Formula; Space group; Case; Method; Remark; Result; experiment
HfZr2Ti3N6; C2/m; -; GGA-PBEsol; -; formation enthalpy -1.90 eV per atom; -
Hf2TiZrSe7Te; -; atomically thin sheet; GGA-PBEsol; -; "mean nearest-neighbor separation 2.624 angstrom; distance between the outermost atomic planes 3.477 angstrom; length of lattice vector a 3.650 angstrom; cell length b 12.77 angstrom; avg. distance from Hf to its 6 NNs 2.666 angstrom; avg. distance from Ti to its 6 NNs 2.570 angstrom"; -
rutile tin dioxide; -; (0 0 1) surface, 8.0 Å slab; HSE06@PBE; -; computed band gap 2.16 eV; bulk SnO2 (rutile, P42/mnm): band gap 3.62 eV (298 K)
PbZnSeTe; R3m; atomically thin sheet, 1L; PBE+D3(BJ); -; "mean nearest-neighbor separation 2.694 angstrom; distance between the outermost atomic planes 5.008 angstrom; length of lattice vector a 4.248 angstrom"; -
güggenite (MgCu2O3); -; (1 0 0) surface, 4.1 Å slab; PW91; -; "D(E) averaged from about 0.2 eV below to about 0.2 eV above EF 0.442 states/eV per atom; electron spin polarization in an energy window around EF 14.06 %; maximum local spin moment 0.389 μ_B"; -
TiNbInC; P-6m2; lead substituting for indium (PbIn) (next to 6 In and 6 Nb), site fraction 1/8; GGA-PBEsol; -; "length of lattice vector a 3.115 angstrom; c 14.31 angstrom; ⟨dNN⟩ (dopant site, 12-fold coordination) 3.071 angstrom; change in average atomic volume 0.369 %"; -
WSSe; -; atomically thin sheet; RPBE; doubtful; electron affinity 3.13 eV; -
CeRu2Si2; I4/mmm; (1 0 0) surface, 6.2 Å slab; PET-OMat-S (machine-learned potential); -; E_surf 1.99 J/m^2; -
AuCu3-type ScIn3; -; -; GGA-PBEsol; -; length of lattice vector a 4.450 angstrom; a = 4.477 Å (Cu3Au type)
RbKSn2O3; R-3m; -; GGA-PBE; doubtful: the cell and its end members may not have kept one structure; K2Sn2O3–Rb2Sn2O3 mixing energy (R-3m endmembers as reference) 3.388 meV atom⁻¹; -
In2Ga2AlP5; Cm; -; GGA-PBEsol; -; mean atomic volume 22.1 Å^3/atom; -
rhombohedral LaFeO3; R-3c; -; BLYP; -; net magnetization 0.61 μ_B/atom; LaFeO3 (orthorhombic perovskite, Pnma): saturation moment per atom 0.0088 μB (single crystal, in a saturating field, weak ferromagnetic moment of canted antiferromagnet)
tetragonal SrHfO3; I4/mcm; (100) surface, 5.8 Å film; SCAN; -; computed smallest direct gap 4.151 eV; SrHfO3 (Pnma): band gap 6.1 eV (film, spectroscopic ellipsometry)
Hf3ZrN4; Pm-3m; -; GGA-PBE; -; bulk modulus B 266 GPa; -
ZrTi2N3; Immm; (010) surface, 8.8 Å film; GGA-PBE; -; "mean nearest-neighbor separation 2.096 angstrom; height difference between the highest and lowest nuclei in the film 6.643 angstrom; shortest interatomic distance 2.023 angstrom"; -
Pd3P2S8; P-3m1; In substituting for Pd, 11.1% In; PBE+D3(BJ); -; "net spin magnetization integrated over the cell 0.995 μ_B; maximum local spin moment 0.234 μ_B"; -